WC gives PbCdTi2 [Pmmm, orthorhombic] ((001) biaxial strain, ε = +1.5%) a volume of 19.6 Å3/atom.

r2SCAN gives Cu2Sc [P6/mmm, hexagonal] (pressure: 3 GPa) a volume of 14.9 Å3/atom.

PBEsol+D3(BJ) gives epsilon-InSe [P-6m2] a volume of 27.7 Å3/atom.

optB88-vdW predicts that δ-titanium nitride has a volume of 9.6 Å3/atom. In experiments on TiN (Fm-3m), the volume is 9.51 Å³/atom (diffraction).

AM05 gives Zn3Zr [Pm-3m, cubic] a volume of 15.6 Å3/atom.

PET-OMat-S (machine-learned potential) gives LaSb2 [Cmce] (+2.4% biaxial strain in the (001) plane) a volume of 31.6 Å3/atom.

PET-OMAD-S (machine-learned potential) predicts that Ca3AsPO8 [R3m, rhombohedral] has a volume of 12.0 Å3/atom.

LDA gives CuPt-ordered GaP0.5As0.5 a volume of 21.1 Å3/atom.